Computed values

Crystal & Symmetry & Case & measured & Theory & Remark & Atomic volume [A^3/atom] \\
\hline
Mg3BN3 & P4/mmm & at 8 gigapascals & Mg3BN3 (P63/mmc) at ambient pressure: volume 12.46 Å³/atom (diffraction) & hybrid DFT (HSE06) & - & 10.0 \\
Mg2Y6GaSi3 & I4mm & - & - & r2SCAN+D3(BJ)-ATM & - & 23.3 \\
CaTiO3 & R-3 & - & CaTiO3 (Pnma): volume 11.17 Å³/atom (298 K, diffraction) & rigid-ion Morse (force field) & - & 12.4 \\
Be2CdHgSe4 & I-4 & - & - & r2SCAN0 & - & 22.0 \\
InSbGeTe4 & R3m & (0001) biaxial strain, ε = -2% & - & r2SCAN+rVV10 & - & 29.7 \\
MgSiO3 & C2/m & - & MgSiO3 (Pbca): volume 10.42 Å³/atom (diffraction) & optB88-vdW & - & 10.2 \\
MoFe4 & I4/m & - & - & optPBE-vdW & - & 12.4 \\
HfPd3Zn2 & P4/mmm & - & - & DFT (r2SCAN) & - & 15.5 \\
tetragonal Cu2CdGeSe4 & - & +1.6% [100] uniaxial strain & - & DFT (r2SCAN) & - & 23.2 \\
AgCNS & C2/c & - & volume 18.00 Å³/atom (293 K, diffraction) & DFT (r2SCAN) & doubtful: it relaxed to a cell whose proportions differ from the given one's by over 8% & 17.9 \\
Ta5Ru & Cmmm & - & - & DFT (r2SCAN) & - & 17.1 \\
Co2AgAl & P3m1 & +2% [1-100] uniaxial strain & - & DFT (PBEsol) & - & 13.2 \\
LiAgTaNbO6 & R3 & - & - & DFT (PBEsol) & - & 11.4 \\
Sb3GaS4Te2 & Cm & - & - & rVV10 & - & 27.5 \\
MgTiIrGa & F-43m & +2% [111] uniaxial strain & - & DFT (PBEsol) & - & 14.9 \\
Zn2SiO4-III & - & (010) biaxial strain, ε = -1% & unstrained Zn2SiO4 (R-3): volume 12.42 Å³/atom (diffraction) & DFT (PBEsol) & - & 12.3 \\